## Sr2IrH5 in I4mm, +2.4% uniaxial strain along [001]
DFT (PBEsol) results
remark: without LO-TO splitting
highest optical phonon frequency at Γ: 1949 cm⁻¹

## CaAg3Ga2 in Cmmm, +2% biaxial strain in the (001) plane, other dimensions held
DFT (r2SCAN) results
remark: without LO-TO splitting
highest optical phonon frequency at Γ: 201 cm⁻¹

## Sn<sub>4</sub>Cu<sub>2</sub>Ni in No. 12
PET-OMat-S (machine-learned potential) results
remark: without LO-TO splitting
highest optical phonon frequency at Γ: 219 cm⁻¹

## ScZn<sub>2</sub>LiSe<sub>4</sub> in No. 121, external pressure of 0.5 GPa
hybrid DFT (HSE06) results
remark: without LO-TO splitting
highest optical phonon frequency at Γ: 351 cm⁻¹

## SnTi<sub>2</sub>PbO<sub>6</sub> in No. 38, (001) plane strained biaxially by +2.4%
DFT (r2SCAN) results
remark: without LO-TO splitting
highest optical phonon frequency at Γ: 838 cm⁻¹

## AsSeBr in P21/m
rev-vdW-DF2 results
remark: without LO-TO splitting
highest optical phonon frequency at Γ: 249 cm⁻¹

## gamma-Mg<sub>2</sub>GeO<sub>4</sub>, (001) plane strained biaxially by +1%
DFT (PBEsol) results
remark: without LO-TO splitting
highest optical phonon frequency at Γ: 734 cm⁻¹
experimental value: unstrained Mg2GeO4 (Fd-3m): highest zone-centre phonon = 777 cm⁻¹ (powder, Raman)

## AgBaI<sub>5</sub>Br in No. 1
DFT (PBEsol) results
remark: without LO-TO splitting
highest optical phonon frequency at Γ: 166 cm⁻¹

## SnGe<sub>2</sub>Si<sub>5</sub> in No. 25
GFN1-xTB (tight binding) results
remark: without LO-TO splitting
highest optical phonon frequency at Γ: 461 cm⁻¹

## AlGa<sub>2</sub>P<sub>2</sub>As in No. 164
DFT (r2SCAN) results
remark: without LO-TO splitting
highest optical phonon frequency at Γ: 283 cm⁻¹

## TiZnAl in Immm
DFT (PBEsol) results
remark: without LO-TO splitting
highest optical phonon frequency at Γ: 406 cm⁻¹

## ZnCoZr in No. 63, +1.6% [001] uniaxial strain
DFT (r2SCAN) results
remark: without LO-TO splitting
highest optical phonon frequency at Γ: 251 cm⁻¹

## tetragonal scheelite VBiO<sub>4</sub>
hybrid DFT (HSE06) results
remark: without LO-TO splitting
highest optical phonon frequency at Γ: 857 cm⁻¹
experimental value: VBiO4 (monoclinic fergusonite-type (scheelite-derived), C2/c): highest zone-centre phonon = 830 cm⁻¹ (single crystal, 300 K, Raman spectroscopy)

## Bi<sub>2</sub>MgSr<sub>2</sub> in No. 36
DFT (PBEsol) results
remark: without LO-TO splitting
highest optical phonon frequency at Γ: 233 cm⁻¹

## AlIn<sub>3</sub>N<sub>3</sub>As in No. 8
DFT (r2SCAN) results
remark: without LO-TO splitting
highest optical phonon frequency at Γ: 641 cm⁻¹

## Ag<sub>2</sub>MgSiS<sub>4</sub> in No. 121
hybrid DFT (HSE06) results
remark: without LO-TO splitting
highest optical phonon frequency at Γ: 515 cm⁻¹

## AlGa<sub>2</sub>YN<sub>4</sub> in No. 25, constrained to the ScGa<sub>2</sub>AlN<sub>4</sub> lattice
DFT (PBEsol) results
remark: without LO-TO splitting
highest optical phonon frequency at Γ: 777 cm⁻¹

## Cd2Pb2SSe3 in P3m1
SevenNet-0 (machine-learned potential) results
remark: without LO-TO splitting
highest optical phonon frequency at Γ: 193 cm⁻¹

## wurtzite ZnTe, (10-10) plane strained biaxially by -1.2%
DFT (PBEsol) results
remark: without LO-TO splitting
highest optical phonon frequency at Γ: 187 cm⁻¹
experimental value: unstrained ZnTe (F-43m): highest zone-centre phonon = 176.8 cm⁻¹ (inelastic neutron scattering at room temperature)

## BaSrF4 in P4/mmm
DFT (PBEsol) results
remark: without LO-TO splitting
highest optical phonon frequency at Γ: 338 cm⁻¹

## Ti<sub>2</sub>SSe<sub>3</sub> in No. 6, +1.5% [100] uniaxial strain
r²SCAN+D3(BJ) results
remark: without LO-TO splitting
highest optical phonon frequency at Γ: 354 cm⁻¹

## MnRbSe<sub>2</sub> in No. 119
DFT (r2SCAN) results
remark: without LO-TO splitting
highest optical phonon frequency at Γ: 250 cm⁻¹

## In<sub>2</sub>BaO<sub>4</sub> in No. 227
r²SCAN+D3(BJ) results
remark: without LO-TO splitting
highest optical phonon frequency at Γ: 604 cm⁻¹

## AlZnAgSc in No. 216, (001) plane strained biaxially by +1%
DFT (r2SCAN) results
remark: without LO-TO splitting
highest optical phonon frequency at Γ: 248 cm⁻¹

## Ga<sub>2</sub>Ag<sub>2</sub>S<sub>3</sub>Te in No. 5, (010) plane strained biaxially by -0.75%
hybrid DFT (HSE06) results
remark: without LO-TO splitting
highest optical phonon frequency at Γ: 350 cm⁻¹

## Zn<sub>3</sub>Cd<sub>2</sub>O<sub>5</sub> in No. 160
DFT (r2SCAN) results
remark: without LO-TO splitting
highest optical phonon frequency at Γ: 588 cm⁻¹

## MgTe in No. 216, constrained to the MnTe lattice
hybrid DFT (HSE06) results
remark: without LO-TO splitting
highest optical phonon frequency at Γ: 245 cm⁻¹
experimental value: unstrained MgTe (phase not stated): zone-centre TO phonon = 235 cm⁻¹ (300 K, Raman spectroscopy)

## Ga<sub>5</sub>PAsSb<sub>3</sub> in No. 160, under uniaxial strain of +1.5% in the [11-20] direction, other dimensions fixed
DFT (r2SCAN) results
remark: without LO-TO splitting
highest optical phonon frequency at Γ: 342 cm⁻¹

## Zn2Cu in P4/nmm, on the lattice of Ag2Cu
DFT (r2SCAN) results
remark: without LO-TO splitting
highest optical phonon frequency at Γ: 168 cm⁻¹

## CaZnO2 in Cmcm
SevenNet-l3i5+D3(BJ) (machine-learned potential) results
remark: without LO-TO splitting
highest optical phonon frequency at Γ: 612 cm⁻¹

## RhLuH<sub>6</sub> in No. 166
DFT (PBEsol) results
remark: without LO-TO splitting
highest optical phonon frequency at Γ: 2017 cm⁻¹

## Ag2O3 in Fdd2, -3% biaxial strain in the (100) plane, other dimensions held
MACE-MPA-0 (machine-learned potential) results
remark: without LO-TO splitting
highest optical phonon frequency at Γ: 517 cm⁻¹